Calculated properties

## SnS2 (Pa-3), (110) surface, 6.8 Å film
SevenNet-0+D3(BJ) (machine-learned potential) results
surface energy: 0.18 J m-2

## ZrHf$_{2}$CN$_{2}$ (P3m1, no. 156), neutral Hf-on-Zr antisite (Hf$_\text{Zr}$), 24-atom simulation cell, with respect to the elemental phases
PBEsol results
E$_{f}$: -0.09 eV

## yavapaiite-type MoBaP$_{2}$O$_{8}$
PBE results
magnetic moment per atom: 0.17 Bohr magnetons per atom

## gallium aluminum arsenide Ga$_{5}$AlAs$_{6}$ (P2, no. 3), Fe-for-Ga substitution (Fe$_\text{Ga}$) (site 2 of 3), on 1 of 10 sublattice sites
PBE results
remark: doubtful: the moment doesn't fit the electron count, so bands are partly filled on this k-mesh
net magnetic moment of the simulation cell (spin only): 4.383 μB
largest atomic spin magnetic moment: 3.124 μB

## WAlBi (I4mm)
PBE results
volume: 18.9 Å³/atom

## molybdenum disulfide (MoS$_{2}$), neutral S-on-Mo antisite (S$_\text{Mo}$) in a sheet, in-plane strain ε$_{xx}$ = ε$_{yy}$ = -2.4%, 36 atoms per cell
RPBE results
E$_{vac}$ − E$_{CBM}$: 4.83 eV

## Li2ZnGe (F-43m), (110) surface, 4.3 Å film
LDA results
remark: doubtful
work function Φ: 3.02 eV

## SnSiC2 (I-42d)
PET-OMat-S (machine-learned potential) results
volume: 13.1 Å³/atom

## WSSe (P-6m2), N substituting for Se, 1 in 8
PET-OMat-S+D3(BJ) (machine-learned potential) results
substitutional energy: 1.15 eV

## Zr$_{2}$HfCN$_{2}$ (P3m1, no. 156), neutral C monovacancy (V$_\text{C}$), 24-atom simulation cell, with respect to the elemental phases
PET-OMAD-S (machine-learned potential) results
E$_{f}$: 1.87 eV

## titanium selenide Ti$_{9}$Se$_{2}$ (Pbam, no. 55), (010) surface plane, slab thickness = 7.7 Å
PBEsol results
DOS near E$_{F}$ (about ±0.2 eV): 1.535 states/eV per atom

## Cu-Al compound CuAl$_{3}$ (Pm$\bar{3}$m, no. 221), (111) surface plane, slab thickness = 6.7 Å
r2SCAN+rVV10 results
work function Φ: 4.19 eV

## tin germanide SnGe$_{5}$ (Imm2, no. 44), (010) surface plane, H-terminated 12.4 Å slab
PBEsol results
surface energy γ relative to the bulk crystal and gas-phase H$_{2}$: 0.382 J m-2

## Sn$_{14}$GeC (F$\bar{4}$3m, no. 216)
PET-OMAD-S (machine-learned potential) results
VRH shear modulus G: 17.42 GPa
modulus of elasticity (Hill average): 46.40 GPa
highest Γ-point phonon frequency of the simulation cell: 398.3 1/cm
E$_{mix}$ (ref. Sn$_{7}$Ge and Sn$_{7}$C, both P$\bar{4}$3m): 13.17 meV atom⁻¹

## Si2SnGe (P31m)
PBEsol results
a-axis lattice constant: 7.030 angstrom
unit-cell edge length c: 6.699 angstrom
crystal density: 4.301 g/cm3
average distance from each atom to its closest neighbor: 2.429 angstrom
average distance between Ge and its 4 nearest neighbours: 2.464 angstrom

## Sn4In3SbSe10 (Pm)
PBEsol results
DOS near E$_{F}$ (about ±0.4 eV): 0.281 states/eV per atom
E$_{mix}$ (ref. Sn$_{2}$Sb$_{2}$Se$_{5}$ and Sn$_{2}$In$_{2}$Se$_{5}$, both Cm): 3.232 meV atom⁻¹

## ordered Hf$_{0.5}$Ti$_{0.5}$S$_{2}$ (P2/m, no. 10)
PBE+D3(BJ) results
remark: doubtful: the gap is so narrow that the bands may be crossed or inverted
theoretical E$_{g}$^dir: 0.300 eV

## yttrium niobate (YNbO$_{4}$) (P2$_{1}$, no. 4), (100) surface plane, slab thickness = 10.2 Å
HSE06+D3(BJ)-ATM results
E$_{vac}$ − E$_{VBM}$: 7.85 eV

## TaWMo (P3m1), (11-20) surface, 6.8 Å film
PET-OMat-S (machine-learned potential) results
surface energy: 2.86 J m-2

## YNbB4 (Pmmm)
LDA results
DOS near E$_{F}$ (about ±0.4 eV): 0.146 states/eV per atom

## matlockite-type BaFI
PBEsol results
volume: 28.0 Å³/atom
expt.: volume = 28.74 Å³/atom (diffraction)

## strontium zirconium oxide SrZrO$_{2}$ (R3m, no. 160)
LDA results
ΔE$_{f}$: -2.79 eV/atom

## SnPt2S3Se3 (P3m1), neutral Pt vacancy (next to 6 S), 36-atom cell, from the pure elements
LDA results
remark: doubtful: it includes the strain energy of another functional's geometry
E$_{f}$: 4.32 eV

## rocksalt zirconium carbide(001) slab (Fm$\bar{3}$m, no. 225), slab thickness = 14.1 Å
PBE results
surface energy: 1.58 J m-2
expt.: ZrC (Fm-3m): mean surface energy = 0.9 J/m²

## GeSi$_{6}$ (Cm, no. 8), As-for-Ge substitution (As$_\text{Ge}$) (site 2 of 2), on 1 of 6 sublattice sites
r2SCAN results
substitutional energy: 0.59 eV

## Au-In compound AuIn$_{4}$ (Ccce, no. 68), (001) surface plane, slab thickness = 12.8 Å
RPBE results
DOS near E$_{F}$ (about ±0.2 eV): 0.454 states/eV per atom

## W3MoGeSi7 (Pm), neutral Si vacancy (site 6 of 7), 24-atom cell, from the pure elements
LAK results
remark: doubtful: it includes the strain energy of another functional's geometry
E$_{f}$: 2.73 eV

## lithium niobium bismuth oxide Li$_{2}$NbBiO$_{6}$ (R$\bar{3}$, no. 148)
MACE-MPA-0+D3(BJ) (machine-learned potential) results
volume: 11.6 Å³/atom

## Heusler MnRh2Ge (Fm-3m)
r2SCAN results
theoretical band-gap energy: 0.00 eV

## ordered Ge$_{1.5}$Si$_{1.5}$N$_{4}$ (Cc, no. 9), Bi-for-Ge substitution (Bi$_\text{Ge}$) (site 3 of 3), on 1 of 6 sublattice sites
PBE results
remark: doubtful: the moment doesn't fit the electron count, so bands are partly filled on this k-mesh
net magnetic moment of the simulation cell (spin only): 0.500 μB
largest atomic spin magnetic moment: 0.080 μB

## hafnium molybdenum oxide HfMoO$_{5}$ (Pmn2$_{1}$, no. 31), (100) surface plane, slab thickness = 9.6 Å
PBE results
remark: doubtful: it includes the strain energy of another functional's geometry
surface energy: 0.16 J m-2

## TaSn3Se8, Nb substituting for Sn (site 1 of 2) in a sheet, 1 in 6
r2SCAN results
work function Φ: 5.52 eV